Simulation summary

V6ReGa in Pm-3, (210) surface / DFT (r2SCAN) / surface energy 2.86 J/m2
B5 Na3 O8 S1 in P2_1/c / DFT (r2SCAN) / density 2.41 g/cm³ / energy above competing phases 3 meV/atom / cohesive energy 5.87 eV/atom
SrV2O6 (strontium metavanadate) in C2/m / hybrid DFT (HSE06) / theoretical band gap 4.56 eV
AgCoF6 in P-1 / r2SCAN+U / net magnetic moment 0.00 μB/atom
NaInW2O8 (sodium indium tungstate) in P2/c, (010) slab / r2SCAN+rVV10 / semilocal electron affinity 3.64 eV / semilocal ionisation energy 7.36 eV
NiZnGa in Pnma / DFT (r2SCAN) / formation energy -0.24 eV/atom
ordered Cd0.8Zn0.2Se in R3m / r2SCAN+rVV10 / density 5.56 g/cm³ / energy above competing phases 18 meV/atom / cohesive energy 2.78 eV/atom
Al2 Si1 Te1 in I-42d / DFT (r2SCAN) / formation energy -0.20 eV/atom
Ce1 Hf3 O8 in P1, Sc atom occupying a Hf lattice site (Sc_Hf) / r2SCAN, against HSE06's band edges / defect's donor level, below the conduction-band bottom 2.52 eV / defect's deepest level, from the nearer band edge 1.13 eV / dopant acceptor level above the valence-band top 1.13 eV
δ-strontium metasilicate / DFT (r2SCAN) / theoretical least direct gap 5.15 eV
HfZrS6 in Pm / r2SCAN+rVV10 / formation energy -1.42 eV/atom
LaMo2Si2C in P4/mmm, (001) surface, slab: large / RPBE / adsorption energy of C by RPBE 2.14 eV / adsorption energy of O by RPBE -1.80 eV / adsorption energy of C less that of O by RPBE 3.94 eV
Ba8V2ON8 in P-1, (011) surface / r2SCAN+rVV10 / ionization energy 1.84 eV
Cr1 In15 S8 Se16 in Cm / r2SCAN+rVV10 / formation energy -0.60 eV/atom
Al2 La3 Zn3 in Cmcm / DFT (r2SCAN) / net magnetic moment 0.00 μB/atom
Au1 Cs3 Pb4 in Pmmn / hybrid DFT (HSE06) / theoretical band gap 0.86 eV
α-Ti in P63/mmc, no spin / DFT (r2SCAN) / bulk modulus 118 GPa; vs experimental value: Ti (P63/mmc): bulk modulus = 105.1 GPa (300 K)
Bi4 In4 K3 in Immm / r2SCAN+rVV10 / density 6.22 g/cm³ / energy above competing phases 39 meV/atom / cohesive energy 2.45 eV/atom / states at Fermi level 0.25 per eV per atom
cubic perovskite LAO / r2SCAN (on a learned potential's structures, which DFT didn't relax again where its forces were small, with any size correction from that potential's own relaxations) / migration barrier for interstitial Cu along the easiest path 1.016 eV
Zr2NbC3 in Pnma / DFT (r2SCAN) / density 6.95 g/cm³ / energy above competing phases 14 meV/atom / cohesive energy 7.65 eV/atom / states at Fermi level 0.25 per eV per atom
Ag2 In1 Y1 in Fm-3m / DFT (r2SCAN) / volume 21.0 Å³/atom; vs experimental value: volume = 20.66 Å³/atom (diffraction)
B3 O6 Sb1 in C2 / DD-RSH-CAM with spin-orbit coupling / theoretical excess of the least direct gap over the band gap by DD-RSH-CAM 0.64 eV
(170)-oriented Cu1 Hf2 Si4 surface in Cmcm / DFT (r2SCAN) / work function 4.41 eV
Sc2Ir3Al in Cmmm / DFT (PBEsol) / theoretical band gap 0.00 eV
Ga1 Na1 P1 in C2/m / hybrid DFT (HSE06) / theoretical least direct gap 1.39 eV
ordered LaSe1.75S0.25 in P1 / optB88-vdW / volume 25.8 Å³/atom
hexagonal cadmium telluride in P6_3mc, Zn interstitial (Zn_i) / the study of a defect (r2SCAN, against HSE06's band edges) / defect's formation energy in mid-gap, under the growth that favours it 1.19 eV / interstitial's formation energy in mid-gap, from its element 1.19 eV
Al5 La9 S21 in R3 / hybrid DFT (HSE06) / formation energy -2.05 eV/atom
Au2 Cd3 K1 in C2/m, neutral K monovacancy (V_K) / DFT (r2SCAN) / change of the net moment by a vacancy 0.00 μB
Bi24 Cu1 Sb7 Te48 in Cm / r2SCAN+rVV10 / shear modulus 7 GPa / Young's modulus 19 GPa
AgVI3 in C2/m / r2SCAN+U+rVV10 (remark: the magnetic order is undecided) / net magnetic moment 0.00 μB/atom
(01-11)-oriented trigonal Na4Ti5O12 surface / r2SCAN+rVV10 / surface energy 1.18 J/m2